Computed values

AlB₂PAs₂ (space group Imm2, no. 44), neutral antisite B on the As sublattice, cell size N_atoms = 30; r2SCAN; mean outward relaxation of the nearest neighbours around the defect: -0.278 Å; largest displacement magnitude among host-lattice atoms: 0.306 Å
RhIn₂ (space group P4/mmm, no. 123), Ru dopant on a Rh site, sublattice concentration 1/8; MACE-MPA-0 (machine-learned potential); substitution energy: 0.7 eV
Ba₃AuAg₃, (100) thin film, slab thickness of about 11 Å, surface indexed in the ordered cell; optPBE-vdW; E_vac − EF: 2.7 eV
Nb2V5Mo5 (space group C2/m), neutral Mo-on-Nb antisite, 36-atom cell, from the pure elements; MACE-MPA-0 (machine-learned potential); formation energy E_f: -0.2 eV
Cs₂TlTiBr₆ (space group I4/mmm, no. 139), I dopant on a Br site, sublattice concentration 1/18; HSE06 (remark: doubtful: it includes the strain energy of another functional's geometry); substitution energy: 0.6 eV
ScMn₃Ni₈ (space group P3m1, no. 156), Co dopant on a Ni site (site 1 of 4), sublattice concentration 1/24; PBEsol; density of electronic states g(E) within roughly 0.4 eV on either side of the Fermi level: 0.901 states/eV per atom; degree of spin polarisation around EF: -34.75 %; total spin magnetic moment of the cell: 44.21 Bohr magnetons; maximum local spin moment: 3.622 Bohr magnetons
anatase hafnium dioxide, (110) face, 7.0 Å thick film; r2SCAN; surface energy per unit area: 2.0 J m⁻²
Y4AuCu2Zn (space group R-3m); PBEsol; lowest Γ-point phonon frequency excluding acoustic modes (imaginary reported as negative): 56.51 cm-1
BaSn2Te3 (space group Pmc21), neutral Ba vacancy, 24-atom cell; r2SCAN; mean outward relaxation of the nearest neighbours around the defect: -0.005 Å; largest displacement magnitude among host-lattice atoms: 0.260 Å
CSi₇ (space group C2/m, no. 12), (100) face, 11.2 Å thick film; r2SCAN; average nearest-neighbor distance: 2.093 Å; separation of the film's two opposite outermost atomic planes: 8.145 Å; shortest interatomic distance: 1.856 Å
SrCa₂PdAl₃Ge₂ (space group Amm2, no. 38); LDA; cell volume per atom: 20 A^3/atom
ordered Sc₀.₅Al₀.₅N, (001) thin film, approximately 8 Å thick, {100} in cubic notation, with indium replacing the outermost scandium; HLE17; calculated VBM–CBM gap: 1.2 eV
beta-tellurium trioxide, P dopant on an O site, sublattice concentration 1/24; r2SCAN; calculated largest eigenvalue gap in the neighborhood of the Fermi level: 0.448 eV; calculated energy gap between occupied and unoccupied states: 0.114 eV [expt.: undoped TeO3 (VF3-type rhombohedral (phase I, beta-TeO3), R-3c): band gap = 3.25 eV (powder)]
ordered Zr₀.₇₅Ti₀.₂₅Te₂ (space group R3̄m, no. 166), atomically thin sheet, 3 layers thick; TM (remark: doubtful); density of electronic states g(E) within roughly 0.2 eV on either side of the Fermi level: 0.259 states/eV per atom
PbGeI4 (space group C2/m); BEEF-vdW; calculated largest eigenvalue gap in the neighborhood of the Fermi level: 2.159 eV; calculated energy gap between occupied and unoccupied states: 2.159 eV
Ti₃Ir₂Ge₃ (space group P6̄2m, no. 189), Ga dopant on a Ge site, sublattice concentration 1/9; HSE06; density of electronic states g(E) within roughly 0.4 eV on either side of the Fermi level: 0.472 states/eV per atom
Pd₁₀CdNi (space group C2/m, no. 12); HSE06; magnetic moment: 0.3 μ_B/atom
Sc₃Se (space group Pnma, no. 62), neutral Se vacancy, 32-atom supercell, Se-rich conditions; MACE-MPA-0 (machine-learned potential); formation energy E_f: 3.7 eV
Rb₂LiInF₆ (space group Fm3̄m, no. 225); DD-r²SCANH; calculated largest eigenvalue gap in the neighborhood of the Fermi level: 11.31 eV; calculated energy gap between occupied and unoccupied states: 11.31 eV
Rh2O3(II)-type aluminium oxide, Sb dopant on an Al site, sublattice concentration 1/16; r2SCAN; substitution energy: 7.9 eV
MnB (space group Cmcm), (001) surface, 4.4 Å film; LDA (remark: doubtful: it includes the strain energy of another functional's geometry); surface energy per unit area: 3.8 J m⁻²
rubidium hexafluorohafnate (Rb₂HfF₆) (space group P3̄m1, no. 164), (112̄0) face, 12.2 Å thick film; HSE06; electron affinity (EA): 1.6 eV
La₂FeAlO₆ (space group I4/m, no. 87), neutral Al vacancy, relative to the pure elements, supercell of 40 atoms; OFR2 (remark: not the ground state; doubtful: it includes the strain energy of another functional's geometry); formation energy E_f: 6.3 eV
Ir₂PdSn₄ (space group R3̄m, no. 166), Cd dopant on a Sn site (6-fold site), sublattice concentration 1/16; r2SCAN; density of electronic states g(E) within roughly 0.4 eV on either side of the Fermi level: 0.418 states/eV per atom